First-principles data

* Sc4BiS3 (space group I4/mmm), +2% uniaxial strain along [110]: MS0 density of states within about 0.2 eV of the Fermi level 0.479 states/eV per atom
* Al5P2As3 (space group Imm2): hybrid DFT (HSE06) calculated smallest direct gap 2.021 eV
* C6H16I2N2Pd (space group C2/c), at 3 GPa: r2SCAN+rVV10 calculated smallest direct gap 1.891 eV
* ZnLaCa (space group I4mm): DFT (PBEsol) elastic Debye temperature 229.7 K
* MnMgSi (space group P4/nmm): DFT (PBEsol) volume 15.1 Å³ per atom
* PdCo3Ca2Ge2P2 (space group C2): DFT (PBEsol) formation energy -0.74 eV per atom
* WSbBi (space group C2/m): rev-vdW-DF2 (remark: doubtful: it relaxed to a cell whose proportions differ from the given one's by over 8%) volume 25.3 Å³ per atom
* Pd9CrTa2 (space group P4/mmm): DFT (r2SCAN) calculated band gap 0.00 eV
* C12H18Cd2Cl4N6S2 (space group P-1): rVV10 volume 11.9 Å³ per atom [expt.: volume = 12.17 Å³/atom (150 K, diffraction)]
* Bi2AcLi3 (space group P-3m1): MS0 calculated band gap 0.25 eV
* Al4CuNiMo2 (space group Amm2): AM05 (remark: doubtful: it includes the strain energy of another functional's geometry) formation energy -0.23 eV per atom
* Hf3Te (space group I-4): DFT (r2SCAN) bulk modulus 122 GPa
* Ce3Pt4Ge2Si2 (space group Immm): PET-OMat-S (machine-learned potential) shear modulus (Hill average) 37.85 GPa, Young's modulus (Hill average) 102.2 GPa, Poisson's ratio (Hill average) 0.349, longitudinal speed of sound in a polycrystal 3.914 km/s, transverse speed of sound in a polycrystal 1.883 km/s, elastic Debye temperature 232.8 K
* CoPtBa2Sb2 (space group P-6m2): MACE-MPA-0 (machine-learned potential) (remark: without LO-TO splitting) highest zone-center phonon frequency 167 cm⁻¹
* Ti2Ta5W (space group P-4m2): DFT (PBEsol) density of states within about 0.2 eV of the Fermi level 1.003 states/eV per atom, shear modulus (Hill average) 57.80 GPa, Young's modulus (Hill average) 158.1 GPa, elastic constant C11 296.3 GPa, elastic constant C12 140.3 GPa, elastic constant C13 156.7 GPa
* Al2Cr3MoC2 (space group P3m1): SCAN density of states within about 0.2 eV of the Fermi level 0.671 states/eV per atom